DFT results

According to r2SCAN+rVV10, S substituting for P (next to 6 Mn and 3 Ni) in MnNiP in P-62m (1 in 9) (remark: doubtful: it includes the strain energy of another functional's geometry) has a substitutional energy of 0.79 eV.

According to DFT (PBEsol), the (11-20) surface of TiTaCN in R3m (6.1 Å film) has a nearest-neighbor distance averaged over all atoms of 2.050 Å, a film thickness (nucleus to nucleus) of 4.673 Å and a shortest interatomic distance of 1.987 Å.

According to PBEsol+D3(BJ), ordered NaAl$_{0.5}$Ga$_{0.5}$Si$_{2}$O$_{6}$ in No. 5 (remark: doubtful: it includes the strain energy of another functional's geometry) has a ΔE$_{mix}$ vs. C2/c NaAlSi$_{2}$O$_{6}$ and C2/c NaGaSi$_{2}$O$_{6}$ of 0.173 meV per atom.

At the DFT (PBE) level, N on the C site in Si$_{4}$CGe$_{3}$ in No. 1 (1 in 4) shows an average DOS within approximately ±0.4 eV of the Fermi level of 0.128 states/eV per atom.

At the DFT (PBEsol) level, luzonite Al$_{0.25}$Ga$_{0.75}$As in No. 215 shows a shear sound speed (polycrystalline) of 2.930 km/s and a Debye temperature (elastic) of 341.8 K.

At the DFT (PBEsol) level, the (010) facet of SrCaSn in No. 62 (10.3 Å film) shows an EA of 2.78 eV.

According to r2SCAN+D3(BJ), a two-dimensional (2D) nanosheet of WSSe in No. 8 (2 layers) (remark: doubtful) has an EA of 3.69 eV.

At the PET-OMat-S (machine-learned potential) level, the (110) facet of VCoSi in No. 216 (7.6 Å film) shows a surface energy σ of 2.52 J/m2.

According to PBEsol+D3(BJ), RbNaBeF$_{4}$ in No. 173 has a formation energy per atom of -3.01 eV per atom.

At the PBE+D3(BJ) level, As on the Se site (site 3 of 3) in ordered In$_{0.5}$Ga$_{0.5}$Se$_{0.75}$Te$_{0.25}$ in No. 156 (1 in 12) shows an a of 3.980 Å, a c-axis lattice parameter of 16.15 Å, an average bond length at the dopant site (3 nearest neighbors) of 2.598 Å and a relative variation of the volume per atom of -1.171 %.

At the DFT (PBE) level, the (001) facet of BaSi in No. 63 (6.1 Å film) shows an average DOS within approximately ±0.2 eV of the Fermi level of 1.089 states/eV per atom.

At the PET-OMAD-S (machine-learned potential) level, the (11-20) facet of TiNbC$_{2}$ in No. 166 (4.6 Å film) shows a surface energy σ of 3.78 J/m2.

At the BKS (force field) level, the (100) facet of rutile-type SiO$_{2}$ (4.2 Å film) shows a surface energy σ of 2.90 J/m2. Experiment gives SiO2 (phase not stated) a mean surface energy of 0.307 J/m² (silica).

According to PBE+D3(BJ), NbWMo2S8 in P1 (remark: doubtful) has an average DOS within approximately ±0.4 eV of the Fermi level of 0.243 states/eV per atom.

At the DFT (PBEsol) level, the (11-20) facet of InScO$_{3}$ in No. 161 (5.4 Å film) shows an ionization energy of 5.97 eV.

According to DFT (PBE), the (11-20) facet of PbSb2O6-type CaSb$_{2}$O$_{6}$ (5.3 Å film) (remark: doubtful: it includes the strain energy of another functional's geometry) has a surface energy σ of 1.21 J/m2.

According to rSCAN, the (11-20) surface of AgIn in P3m1 (7.8 Å film) has a work function Φ of 4.11 eV.

According to DFT (PBEsol), C substituting for N (site 6 of 8) in SiGe5N8 in Cc (1 in 16) has an a of 8.198 Å, a b-axis length of 14.11 Å, a c-axis lattice parameter of 5.900 Å, an average bond length at the dopant site (3 nearest neighbors) of 1.897 Å and a relative variation of the volume per atom of 0.789 %.

According to PET-OMAD-S (machine-learned potential), ordered Si$_{0.5}$Sn$_{0.125}$Ge$_{0.375}$ in No. 6 has a ΔE$_{mix}$ vs. Pm SiGe and Pm SiSn of 14.11 meV per atom.

According to DFT (PBE), Ga$_{2}$AlN$_{3}$ in No. 8 has an a of 11.73 Å, a b-axis length of 3.187 Å, a c-axis lattice parameter of 7.568 Å and a lattice angle β of the conventional cell of 105.1 deg.

At the r2SCAN+rVV10 level, VSn2S3Se3 in Cm shows a magnetic moment per atom of 0.11 μB per atom.

At the DFT (LDA) level, ordered Mg$_{0.5}$Zn$_{0.5}$SnO$_{3}$ in No. 146 shows a conduction-band effective mass of 0.22 m₀.

According to DFT (r2SCAN), β-Sn$_{3}$N$_{4}$ has an a of 8.857 Å, a c-axis lattice parameter of 3.439 Å, a theoretical density of 5.859 g/cm³, a nearest-neighbor distance averaged over all atoms of 2.032 Å and a shortest interatomic distance of 2.028 Å. Experiment gives Sn3N4 (γ, spinel, Fd-3m) a density of 7.42 g/cm³.

At the DFT (r2SCAN) level, ordered Mo$_{0.25}$W$_{0.75}$O$_{3}$ in No. 229 shows a Debye temperature (elastic) of 635.9 K.

At the DFT (PBE) level, ordered PbS$_{0.75}$Se$_{0.25}$ in No. 123 shows a calculated energy separation between the highest filled and lowest empty states of 0.186 eV.

According to DFT (LDA), a two-dimensional (2D) nanosheet of HfSSe in No. 156 (1 layer) (remark: doubtful) has an ionization energy of 6.01 eV.

According to PW91, the neutral O interstitial in parascandolaite (KMgF$_{3}$) (40-atom cell, from the pure elements) (remark: doubtful: it includes the strain energy of another functional's geometry) has a formation energy of 3.73 eV.

According to DFT (PBEsol), Sc6Ga2AlInN10 in Amm2 (remark: doubtful: the gap is so narrow that the bands may be inverted) has a conduction-band effective mass of 0.24 m₀.

According to DFT (PBEsol), the (0001) surface of C40 TaSi2 in P6222 (10.9 Å film) has a calculated VBM–CBM gap of 0.00 eV. Experiment gives bulk TaSi2 (P6422) a band gap of 0 eV (a metal, no gap).

At the LAK level, the (11-20) facet of AlBN$_{2}$ in No. 156 (5.7 Å film) shows an EA of 2.54 eV.

At the HSE06@PBE level, the (110) facet of B3 MgO (11.2 Å film) shows an ionization energy of 6.86 eV. Measurements on MgO (Fm-3m) find an ionisation energy of 6.7 eV (MIES).

According to PBE+D3(BJ), In substituting for Al (next to 3 As and 1 Sb) in GaAl4As3Sb2 in Cm (1 in 12) (remark: doubtful: it includes the strain energy of another functional's geometry) has a substitutional energy of 0.38 eV.